Simulation summary

According to OFR2, delafossite YCuO2 [R-3m] ((0001)-plane biaxial strain: +2%) (remark: doubtful) has a hole effective mass (harmonic mean over directions) of 1.680 m₀.
According to DSH, tetragonal CFN [P4/nmm] has a theoretical electronic band gap of 10.94 eV.
At the r2SCAN level, tetragonal Sr4Au3Sb [I4/mmm] shows a near-Fermi-level density of states (DOS, window half-width ≈ 0.2 eV) of 0.545 states/eV per atom.
At the Hartree-Fock level, rhombohedral Mg3SnSe2Te2 [R3m] ((11-20)-plane biaxial strain: +2.4%) shows a theoretical smallest direct gap of 6.575 eV.
At the RPA@r²SCAN level, tetragonal Hf4ZrBN4 [I4/m] shows a formation enthalpy of -1.61 eV per atom.
Experimentally, unstrained NbAu2 (P6/mmm) has a volume of 16.69 Å³/atom (diffraction). At the rev-vdW-DF2 level, hexagonal NbAu2 [P6/mmm] ((11-20)-plane biaxial strain: -3%) shows an atomic volume of 16.7 Å³/atom.
According to PET-OMat-S (machine-learned potential), tetragonal HfZrCN [P4mm] has a c44 of 142.7 GPa, a Poisson's ratio (Hill) of 0.221, a longitudinal sound velocity vl (polycrystalline) of 6.717 km s⁻¹, a S-wave velocity of the polycrystalline material of 4.018 km s⁻¹ and a Debye temperature (elastic) of 572.3 K.
According to BEEF-vdW, tetragonal TiPt9Cu2 [P4/mmm] has a theoretical electronic band gap of 0.00 eV.